DFT results

As<sub>3</sub>Ca<sub>5</sub>H (space group P6<sub>3</sub>/mcm), (0001)-plane biaxial strain: +1% | B3LYP | calculated direct gap E<sub>g</sub>,dir: 1.593 eV
ordered Hf<sub>0.25</sub>Zr<sub>0.5</sub>Ti<sub>0.25</sub>O<sub>2</sub> (space group P-42m), at 2.5 GPa | PBE | calculated direct gap E<sub>g</sub>,dir: 3.465 eV
ordered Ge<sub>0.5</sub>Sn<sub>0.5</sub>S<sub>1.5</sub>Se<sub>0.5</sub> (space group P3m1), cell parameters taken from ZrSnS<sub>3</sub>Se | HSE06 | calculated direct gap E<sub>g</sub>,dir: 1.200 eV
ordered Mg<sub>0.25</sub>Zn<sub>0.75</sub>Te (space group Amm2), (001)-plane biaxial strain: -0.75% | rev-vdW-DF2 | calculated direct gap E<sub>g</sub>,dir: 1.150 eV; vs lab value: unstrained Mg0.25Zn0.75Te (alloy, F-43m): band gap = 2.4 eV (UV-vis-NIR transmittance)
ClCsHK (space group P4mm), under uniaxial strain of +1.2% in the [001] direction | HSE06@PBE | calculated direct gap E<sub>g</sub>,dir: 4.297 eV
yavapaiite-type BaO<sub>8</sub>P<sub>2</sub>Sn, uniaxial [001] strain of +2.4%, laterally clamped | PBEsol | calculated direct gap E<sub>g</sub>,dir: 3.901 eV; vs lab value: unstrained BaO8P2Sn (C2/m): optical gap = 3.65 eV (UV absorption edge, UV-Vis absorption)
InBNP (space group P3m1), on the lattice of GaBNP | PBEsol | calculated direct gap E<sub>g</sub>,dir: 0.251 eV
PbSi5C6 (space group P3m1) | PBE0@PBE | calculated direct gap E<sub>g</sub>,dir: 2.628 eV